DFT results

Within PBE+D3, orthorhombic YbFO is found to have a spin contribution to the Yb magnetic moment of 0.55 μB and a spin contribution to the Fe magnetic moment of 2.49 μB.

monoclinic double perovskite NbO$_6$Sr$_2$Yb was studied in DFT-HSE06, where its spin contribution to the Yb magnetic moment equals 0.98 μB.

Within PBE+U, LiYbW2O8 in P2/c is found to have a spin contribution to the Yb magnetic moment of 0.82 μB.

Within DFT-HSE06, NaP$_2$S$_6$Yb in P$\bar{1}$, #2 is found to have a spin contribution to the Yb magnetic moment of 0.98 μB.

K6Yb3P5S20 in C2/c was studied in BLYP, where its spin contribution to the Yb magnetic moment equals 0.55 μB.

YbP in Fm-3m was studied in optB88-vdW, where its spin contribution to the Yb magnetic moment equals 0.00 μB. Experiment gives it an ordered moment of 0.79 μB (for Yb).

xenotime ytterbium(III) phosphate was studied in revPBE, where its spin contribution to the Yb magnetic moment equals 0.79 μB.

double perovskite Ba$_2$O$_6$TaYb was studied in r2SCANh, where its spin contribution to the Yb magnetic moment equals 0.98 μB.

YbFe2O4 in R-3m was studied in r2SCAN+U, where its spin contribution to the Yb magnetic moment equals 0.76 μB, its spin contribution to the Fe magnetic moment equals 3.84 μB and its spin contribution to the O magnetic moment equals 0.24 μB.

Within r2SCAN+D4, BaCuO$_5$Yb$_2$ in Pnma, #62 is found to have a spin contribution to the Yb magnetic moment of 0.93 μB and a spin contribution to the Cu magnetic moment of 0.60 μB.

YbAs in Fm-3m was studied in OFR2, where its spin contribution to the Yb magnetic moment equals 0.00 μB. When it is measured, the ordered moment is 0.85 μB (rock salt, for Yb, earlier experiment).

Within BLYP, NaS$_2$Yb in R$\bar{3}$m, #166 is found to have a spin contribution to the Yb magnetic moment of 0.51 μB.

Within r2SCANh, Yb2CdS4 in Fd-3m is found to have a spin contribution to the Yb magnetic moment of 0.93 μB.

α-potassium ytterbium double tungstate was studied in optB88-vdW, where its spin contribution to the Yb magnetic moment equals 0.84 μB.

Within PBE+D3, ytterbium dititanate (Yb$_2$Ti$_2$O$_7$) in Fd$\bar{3}$m, #227 is found to have a spin contribution to the Yb magnetic moment of 0.78 μB. As measured, it has an ordered moment of 0.95 μB (for Yb, at 0.06 K, by neutron diffraction, on a powder).

Within DFT-HSE06, KS$_4$SiYb in P2$_1$, #4 is found to have a spin contribution to the Yb magnetic moment of 0.96 μB.

AgGeYb in P$\bar{6}$2m, #189 was studied in PBE+D3, where its spin contribution to the Yb magnetic moment equals 0.00 μB. As measured, it has an ordered moment of 1.62 μB (for Yb, neutron diffraction).